ordered Sn0.75Ge0.25O2 (Pmmm), +1% biaxial strain in the (010) plane by GGA-PBEsol -> mean atomic volume 12 Å3/atom
HgCd5O6 (C2/m) by r²SCAN -> mean atomic volume 13 Å3/atom
hexagonal SnNi3 by r²SCAN -> mean atomic volume 13 Å3/atom [expt.: volume 12.89 Å³/atom (diffraction)]
Ti2TaMoGeSi (Pm) by GGA-PBEsol -> mean atomic volume 15 Å3/atom
ZrAl2BaO6 (P21/c) by r²SCAN -> mean atomic volume 14 Å3/atom
Hg3STe2 (Imm2) by Stillinger-Weber (force field) -> mean atomic volume 31 Å3/atom
nickel digermanide (C2/m), +3% uniaxial strain along [100] by PET-OMat-S (machine-learned potential) -> mean atomic volume 16 Å3/atom
C6H9N3S2 (P21), -1.2% biaxial strain in the (001) plane by r2SCAN+D3(BJ)-ATM -> mean atomic volume 11 Å3/atom
clinocervantite (antimony tetroxide) by GGA-PBEsol -> mean atomic volume 13 Å3/atom [expt.: volume 12.66 Å³/atom (diffraction)]
GaInSSe (Pmn21), +2% biaxial strain in the (001) plane by LDA (remark: doubtful: it relaxed to a cell whose proportions differ from the given one's by over 8%) -> mean atomic volume 23 Å3/atom
SiO2 (P6322), -1.6% uniaxial strain along [11-20] by r²SCAN -> mean atomic volume 15 Å3/atom [expt.: unstrained SiO2 (P3221): volume 12.56 Å³/atom (298 K, diffraction)]
InCsTe (Cmcm) by GGA-PBEsol -> mean atomic volume 41 Å3/atom